{"compound": "MnRuRhGe", "space_group": "F-43m, No. 216", "system": "-3% isotropic strain within the (001) plane", "method": "DFT-PBEsol", "net moment [μB/atom]": 1.0}
{"compound": "CaB4O7", "space_group": "Cmcm", "method": "DFT-HSE06", "calculated smallest direct gap [eV]": 8.898}
{"compound": "BaPbSn2O6", "space_group": "Amm2, No. 38", "system": "+0.5% isotropic strain within the (001) plane", "method": "DFT-r2SCAN", "lattice constant a [Å]": 4.149, "lattice constant b [Å]": 8.297, "lattice constant c [Å]": 8.175, "density [g/cm³]": 8.001, "mean distance to the nearest neighbour [Å]": 2.178, "shortest distance from Ba to its first shell of neighbours [Å]": 2.815}
{"compound": "AlGa4Sb3As2", "space_group": "R3m, No. 160", "method": "r2SCAN-L", "remark": "doubtful: it includes the strain energy of another functional's geometry", "energy of formation [eV/atom]": -0.3}
{"compound": "Co5Cu7", "space_group": "Cmmm", "method": "EAM (force field)", "remark": "without LO-TO splitting", "top optical phonon [cm-1]": 297}
{"compound": "α-La2WO6", "system": "-0.75% isotropic strain within the (001) plane", "method": "DFT-r2SCAN", "lattice constant a [Å]": 16.45, "lattice constant b [Å]": 8.822, "lattice constant c [Å]": 5.568, "density [g/cm³]": 6.873, "mean distance to the nearest neighbour [Å]": 2.021, "shortest distance from O to its first shell of neighbours [Å]": 1.771, "lab value": "La2WO6 (Pmn21): a = 16.555, b = 8.886, c = 5.521 Å (298 K, diffraction, on the paper's own axes)"}
{"compound": "Ti3MoCo2Cu2", "space_group": "P4mm", "method": "DFT-PBEsol", "volume [Å³/atom]": 13}
{"compound": "MnPd5Si", "space_group": "P4/mmm", "method": "TPSS", "energy of formation [eV/atom]": -0.4}
{"compound": "CoAg2Cu3", "space_group": "P3m1, No. 156", "method": "MACE-MPA-0 (machine-learned potential)", "energy of formation [eV/atom]": 0.2}
{"compound": "BeCN2", "space_group": "I-42d, No. 122", "method": "DFT-HSE06", "calculated smallest direct gap [eV]": 5.919, "hole mass (harmonic mean over directions) [m_e]": 1.682}
{"compound": "Ti3TaCo4Cu4", "space_group": "Pmm2", "method": "DFT-r2SCAN", "calculated band gap [eV]": 0.0}
{"compound": "AgCuHgGeS4", "space_group": "I-4, No. 82", "system": "uniaxial strain ε = -3% along [100]", "method": "sX-LDA", "calculated band gap [eV]": 1.1}